Computed values

Q: What does r²SCAN+rVV10 give for ScNaCs2H6 in Fm-3m, no. 225?
A: The energy of formation is -0.41 eV/atom.

Task: estimate the r²SCAN+rVV10 result for Y4SiCl6 in Pbam, no. 55.
Answer: energy of formation -2.19 eV/atom

Experimentally, V2AlC (P63/mmc) has a formation enthalpy of -188 kJ/mol, or -0.488 eV per atom (give or take 0.037, at 298 K, from a reaction's equilibrium temperature).
Q: What does r2SCAN meta-GGA give for vanadium aluminum carbide MAX phase?
A: The energy of formation is -0.59 eV/atom.

Task: estimate the r²SCAN+rVV10 result for Rb2Sn2O3 in C2/c.
Answer: energy of formation -1.62 eV/atom

Task: estimate the r2SCAN meta-GGA result for ThCeN2Te in I4mm, no. 107.
Answer: energy of formation -1.93 eV/atom

Q: What does r²SCAN+rVV10 give for InBiSe3 in R3m, no. 160?
A: The energy of formation is -0.52 eV/atom.

Task: estimate the rev-vdW-DF2 result for TaInS2 in P-6m2, no. 187.
Answer: energy of formation -0.95 eV/atom

Q: What does r²SCAN+rVV10 give for SnNa3Sb2 in Cmmm, no. 65?
A: The energy of formation is -0.35 eV/atom.

Task: estimate the r²SCAN+rVV10 result for AgKTe in P63/mmc, no. 194.
Answer: energy of formation -0.74 eV/atom

Task: estimate the HSE06 hybrid DFT result for CsAlC2O6 in R-3m, no. 166.
Answer: energy of formation -1.97 eV/atom

Q: What does r²SCAN+rVV10 give for CoTa3 in Pm-3n, no. 223?
A: The energy of formation is -0.04 eV/atom.

Q: What does r²SCAN+rVV10 give for InLiSiSe4 in P2221, no. 17?
A: The energy of formation is -0.71 eV/atom.

Q: What does DFT (PBEsol) give for Ga2Ca4As2S3 in R-3m, no. 166?
A: The energy of formation is -1.50 eV/atom.

Task: estimate the r²SCAN+rVV10 result for HfRb2I6 in P-3m1, no. 164.
Answer: energy of formation -1.36 eV/atom

Q: What does DFT (PBEsol) give for Zr3HfSb2 in P-4m2, no. 115?
A: The energy of formation is -0.66 eV/atom.

Q: What does r2SCAN meta-GGA give for Al2ScLi6 in P-3m1, no. 164?
A: The energy of formation is -0.11 eV/atom.

Q: What does r2SCAN meta-GGA give for BiAl3Zn2Ba4K in P3m1, no. 156?
A: The energy of formation is -0.44 eV/atom.

Task: estimate the r2SCAN meta-GGA result for Be3CuMo2 in Cmcm, no. 63.
Answer: energy of formation -0.23 eV/atom

Task: estimate the r²SCAN+rVV10 result for RbHg2AsBr2 in Amm2.
Answer: energy of formation -0.76 eV/atom

Task: estimate the rev-vdW-DF2 result for Sb2Te2Se in Cm, no. 8.
Answer: energy of formation -0.14 eV/atom

In the lab, NaAlSiO4 (nepheline, P63) shows a formation enthalpy of -504 kcal/mol (298 K).
Task: estimate the DFT (PBEsol) result for NaAlSiO4 in I-4.
Answer: energy of formation -2.75 eV/atom

Q: What does r2SCAN meta-GGA give for Co2ZrSi2 in I4/mmm, no. 139?
A: The energy of formation is -0.74 eV/atom.

Measurements on AgY (Pm-3m) find a formation enthalpy of -53.6 kJ/mol.
Task: estimate the r²SCAN+rVV10 result for AgY in Cmcm, no. 63.
Answer: energy of formation -0.29 eV/atom

In the lab, Sn3Lu (Pm-3m) shows a formation enthalpy of -156.5 kJ/mol, or -0.4055 eV/atom (e.m.f.).
Q: What does r2SCAN meta-GGA give for Sn3Lu in Pm-3m, no. 221?
A: The energy of formation is -0.27 eV/atom.

Task: estimate the r2SCAN meta-GGA result for Al2ZnSrSi in I4mm, no. 107.
Answer: energy of formation -0.35 eV/atom

Q: What does r2SCAN meta-GGA give for InRhTb in P-62m, no. 189?
A: The energy of formation is -0.85 eV/atom.

Q: What does r²SCAN+rVV10 give for MoP2H in R-3m, no. 166?
A: The energy of formation is -0.36 eV/atom.

Q: What does r²SCAN+rVV10 give for ThSb2 in P4/nmm?
A: The energy of formation is -0.93 eV/atom.

Q: What does r2SCAN meta-GGA give for MgCuAl in Cmcm?
A: The energy of formation is -0.21 eV/atom.

Q: What does optB86b-vdW give for Au3Na2KP2 in R-3m, no. 166?
A: The energy of formation is -0.43 eV/atom.

Q: What does DFT (PBEsol) give for PbPd6Ca in Fm-3m, no. 225?
A: The energy of formation is -0.40 eV/atom.

Task: estimate the r2SCAN meta-GGA result for Pb2CaSrS4 in P4/nmm, no. 129.
Answer: energy of formation -1.55 eV/atom